Calculated properties

| Compound | Symmetry | System | Theory | Remark | Result | experimental value |
|---|---|---|---|---|---|---|
| cubic BaZrO3 | Pm-3m, #221 | biaxial ε∥ = +1.2%, (110) plane | PET-MAD-S 1.6+D3(BJ) (machine-learned potential) | - | volume per atom 15 Å^3/atom | unstrained BaZrO3 (Pm-3m): volume 14.73 Å³/atom (diffraction) |
| Lu2ScAlO6 | P-6m2 | - | MACE-MPA-0 (machine-learned potential) | without LO-TO splitting | highest Γ-point phonon frequency 783 cm^-1 | - |
| ilmenite-type ZnSnO3 | R-3, #148 | ε_biax = +1% in the (10-10) plane, all other strains zero | revPBE+D3(BJ) | - | calculated energy band gap 1.4 eV | unstrained ZnSnO3 (R-3): optical gap 3.7 eV (at an unstated temperature, by optical absorption) |
| TiTa2WCo8 | P3m1, #156 | - | DFT (PBEsol) | - | density 12.38 g/cm3; average nearest-neighbor distance 2.446 Å; a-axis length 4.661 Å; cell length c 7.597 Å; W-site bond length averaged over the 16 nearest neighbours 2.756 Å | - |
| ordered Si2.5Ge0.5N4 | Pm, #6 | uniaxial strain ∥ [010]: +1.2% | PET-MAD-S 1.6 (machine-learned potential) | - | volume per atom 11 Å^3/atom | - |
| LiZnAuSn | F-43m, #216 | - | DFT-LDA | - | mean density of states in a window of roughly ±0.2 eV centred on EF 0.222 states/eV per atom; average Fermi velocity 10.96 10⁵ m/s | - |
| Pt4Co2Ge3 | Amm2, #38 | biaxial ε∥ = -1%, (001) plane | MACE-MPA-0 (machine-learned potential) | - | volume per atom 14 Å^3/atom | - |
| Ta2O5 | C2/m, #12 | biaxial ε∥ = -0.5%, (001) plane | optB88-vdW | - | volume per atom 13 Å^3/atom | unstrained Ta2O5 (Pmmm): volume 12.73 Å³/atom (diffraction) |
| CdTe | - | - | PBE+D3(BJ) | - | energy relative to wurtzite -3.98 meV/atom | - |
| MgZn5Te6 | R3, #146 | - | SevenNet-0 (machine-learned potential) | - | softest optical mode frequency at q = 0 (negative if unstable) 42.91 cm^-1 | - |
| β-LiAl | Fd-3m | - | WC | - | mean density of states in a window of roughly ±0.2 eV centred on EF 0.171 states/eV per atom; average Fermi velocity 5.626 10⁵ m/s | - |
| B2 MgSc | Pm-3m, #221 | - | DFT (r2SCAN) | - | mean density of states in a window of roughly ±0.2 eV centred on EF 1.070 states/eV per atom; average Fermi velocity 3.714 10⁵ m/s | - |